CuSn3O4 (P4mm), at 3 GPa; r²SCAN+rVV10; near-Fermi-level density of states (DOS, window half-width ≈ 0.2 eV): 0.197 states/eV per atom
SiO2 (Cc), -3.6% uniaxial strain along [010], other dimensions held; rev-vdW-DF2; electron effective mass m*: 0.52 mₑ [observed: SiO2 (amorphous): electron mass = 0.5 m_e (film, tunnelling effective mass, thermally grown thin oxide, Fowler-Nordheim tunnelling)]
LiO4I (I41/a); DFT-PBEsol (remark: without LO-TO splitting); ω_max(Γ): 788 1/cm
CsPbBr2I (Imma), C2/m order; PBE+D3(BJ); electron effective mass m*: 0.23 mₑ
ZrTaTe4 (P-3m1), -0.75% uniaxial strain along [11-20]; rev-vdW-DF2; length of lattice vector a: 3.795 Å; lattice parameter c: 13.51 Å; mass per unit volume: 7.753 g/cm³; nearest-neighbor distance averaged over all atoms: 2.849 Å; minimum first-shell coordination distance d_min of Zr: 2.881 Å; longest Zr–neighbour distance in the first coordination sphere: 2.885 Å
SmS (Fm-3m), -1% uniaxial strain along [110]; PET-OMat-S (machine-learned potential); cell volume per atom: 22.7 A^3/atom [observed: unstrained SmS (Fm-3m): volume = 23.15 Å³/atom (diffraction)]
ordered W0.25Mo0.75N (P-3m1), -2.25% uniaxial strain along [0001], other dimensions held; DFT-PBEsol; near-Fermi-level density of states (DOS, window half-width ≈ 0.2 eV): 0.353 states/eV per atom; E(ε) − E(0): 13.96 meV per atom; uniaxial stress (tension positive): -20.00 GPa
In4GaPAs4 (R3m), +2.4% uniaxial strain along [0001]; PET-OMat-S (machine-learned potential); E(ε) − E(0): 4.625 meV per atom; uniaxial stress (tension positive): 2.183 GPa
Co3Pd (R-3m), -3% biaxial strain in the (0001) plane, other dimensions held; DFT-PBEsol; total magnetic moment per atom: 1.31 μ_B/atom
GeO2 (P43212); SevenNet-l3i5 (machine-learned potential); cell volume per atom: 15.8 A^3/atom [observed: GeO2 (P42/mnm): volume = 9.22 Å³/atom (diffraction)]
fluorite ZrO2; vdW-DF-cx; incompressibility: 256 GPa [observed: ZrO2 (cubic, Fm-3m): bulk modulus = 239 GPa (film, nanostructure, nanocrystalline, 5-10 nm grains, stabilizer-free, derived from indentation, nanoindentation)]
TiMoSe2Te2 (P-6m2); SCAN; near-Fermi-level density of states (DOS, window half-width ≈ 0.2 eV): 0.460 states/eV per atom